Simulation summary

In<sub>4</sub>GaSb<sub>3</sub>As<sub>2</sub> (No. 160) was studied in r2SCAN (remark: without LO-TO splitting), where its ω<sub>max</sub>(Γ) equals 243 1/cm.
B<sub>4</sub>P<sub>2</sub>NSb (No. 115) was studied in HISS (remark: without LO-TO splitting), where its ω<sub>max</sub>(Γ) equals 907 1/cm.
Within r2SCAN, Ni<sub>3</sub>Ge (No. 194) (ε_[1-100] = +2.4%, uniaxial) (remark: without LO-TO splitting) is found to have an ω<sub>max</sub>(Γ) of 303 1/cm.
In<sub>6</sub>BAs<sub>7</sub> (No. 160) was studied in PET-MAD-S 1.6 (machine-learned potential) (remark: without LO-TO splitting), where its ω<sub>max</sub>(Γ) equals 616 1/cm.
TiPtSSe<sub>3</sub> (No. 6) (+1.5% biaxial (100) strain at constant perpendicular cell length) was studied in rVV10 (remark: without LO-TO splitting), where its ω<sub>max</sub>(Γ) equals 387 1/cm.
W<sub>2</sub>O<sub>2</sub>I<sub>7</sub>Br (No. 1) was studied in r²SCAN+rVV10 (remark: without LO-TO splitting), where its ω<sub>max</sub>(Γ) equals 818 1/cm.
Within r2SCAN, CdZn<sub>2</sub>Te<sub>3</sub> (No. 9) (biaxially strained by -1.5% in the (001) plane) (remark: without LO-TO splitting) is found to have an ω<sub>max</sub>(Γ) of 187 1/cm.
Cu2Ga2Se3Te (C2) (+1.2% shear strain between [100] and [010]) was studied in r2SCAN (remark: without LO-TO splitting), where its ω<sub>max</sub>(Γ) equals 239 1/cm.
Mg4CdSe5 (R3m) was studied in r2SCAN (remark: without LO-TO splitting), where its ω<sub>max</sub>(Γ) equals 328 1/cm.
hexagonal InGaO<sub>3</sub> (No. 194) was studied in PBEsol (remark: without LO-TO splitting), where its ω<sub>max</sub>(Γ) equals 650 1/cm.
Within r2SCAN, Mg<sub>2</sub>SiO<sub>4</sub> (No. 164) (biaxially strained by +3% in the (0001) plane) (remark: without LO-TO splitting) is found to have an ω<sub>max</sub>(Γ) of 974 1/cm. Experimentally, unstrained Mg2SiO4 (spinel, Fd-3m) has a highest zone-centre phonon of 837 cm⁻¹ (powder, micro-Raman).
Within PBEsol, Cs<sub>2</sub>SrFeO<sub>6</sub> (No. 225) (remark: not the ground state; doubtful; without LO-TO splitting) is found to have an ω<sub>max</sub>(Γ) of 651 1/cm.
Within r2SCAN, FeSi-type RuGe (biaxially strained by +2.25% in the (111) plane) (remark: without LO-TO splitting) is found to have an ω<sub>max</sub>(Γ) of 298 1/cm.
Mg2AgZn2Hg (C2/m) (+2.25% biaxial strain in the (001) plane) was studied in HISS (remark: without LO-TO splitting), where its ω<sub>max</sub>(Γ) equals 233 1/cm.
Within PBEsol, RbCdCl<sub>3</sub> (No. 194) (biaxially strained by +1.5% in the (10-10) plane) (remark: without LO-TO splitting) is found to have an ω<sub>max</sub>(Γ) of 254 1/cm.
Within r2SCAN, NbW<sub>2</sub> (No. 12) (remark: without LO-TO splitting) is found to have an ω<sub>max</sub>(Γ) of 264 1/cm.